DFT results

DFT-PBEsol predicts that rhombohedral LiVF3 (R-3) (biaxially strained by -1.5% in the (0001) plane) has an atomic volume of 9.9 Å³ per atom.
DFT-PBEsol predicts that orthorhombic TiMoSi4 (Amm2) (biaxially strained by +1.2% in the (100) plane) has an atomic volume of 14.0 Å³ per atom.
As measured, unstrained CdGa2Te4 (I-4) has a volume of 31.32 Å³/atom (diffraction). DFT-PBEsol gives defect chalcopyrite CdGa2Te4 (I-4) (+1.2% biaxial strain in the (001) plane) an atomic volume of 31.6 Å³ per atom.
MACE-MPA-0 (machine-learned potential) predicts that tetragonal SrCaVO4 (I4mm) has an atomic volume of 13.1 Å³ per atom.
rigid-ion Morse (force field) predicts that Ba4Zr3SnO12 (P4/mmm) has an atomic volume of 14.6 Å³ per atom.
MACE-MPA-0 (machine-learned potential) gives cubic ordered Sn0.25Si0.75C (P-43m) (biaxially strained by +1% in the (111) plane) an atomic volume of 12.0 Å³ per atom.
Experiment gives unstrained NaBF4 (Cmcm) a volume of 12.11 Å³/atom (diffraction). RPBE predicts that ferruccite (sodium tetrafluoroborate) (biaxially strained by +0.5% in the (100) plane) has an atomic volume of 13.4 Å³ per atom.
DFT-PBE gives tetragonal Mg2B (P42/mnm) an atomic volume of 17.6 Å³ per atom.
As measured, LiZnN (F-43m) has a volume of 9.67 Å³/atom (diffraction). revPBE+D3(BJ) gives cubic lithium zinc nitride (P-43m) an atomic volume of 9.7 Å³ per atom.
In experiments on Na2O (Fm-3m), the volume is 14.25 Å³/atom (diffraction). MACE-MPA-0 (machine-learned potential) gives antifluorite sodium oxide an atomic volume of 14.6 Å³ per atom.
SevenNet-l3i5 (machine-learned potential) gives tetragonal BaCuSnO4 (I4mm) an atomic volume of 14.1 Å³ per atom.
GFN1-xTB (tight binding) predicts that Sn2Ge5Si (P3m1) has an atomic volume of 26.0 Å³ per atom.